Na3Sr3GaAs4 (P63mc): calculated and measured properties

Volume. Calculations give 27.05 Å³/atom with r2SCAN+rVV10 and 27.43 Å³/atom with r²SCAN. Measurements give 27.33 Å³/atom (diffraction).